First-principles data

r2SCAN+rVV10 run on Sc2HTe (space group P4/nmm) finished: B0 = 65 GPa
PBEsol run on KTlLa4O4Te3 (space group Cmmm) finished: B0 = 43 GPa
r²SCAN run on Mn2Co2CuSb2 (space group P-4m2) finished: B0 = 109 GPa
r2SCAN+U run on tetragonal MnGaSbO₆ (space group P4₂nm) finished: B0 = 225 GPa
r2SCAN+rVV10 run on tetragonal Li₂HgGeTe₄ (space group I4̄2m) finished: B0 = 31 GPa
r2SCAN+rVV10 run on orthorhombic CsLi₄AlAs₂S (space group Ibam) finished: B0 = 34 GPa
r²SCAN run on orthorhombic TiSi₂ (space group Cmmm) finished: B0 = 133 GPa [observed: TiSi2 (Fddd): bulk modulus 148.9 GPa (single crystal, Hill average of Nakamura's measured elastic constants)]
r²SCAN run on orthorhombic CaAl₂O₄ (space group Pmmn) finished: B0 = 156 GPa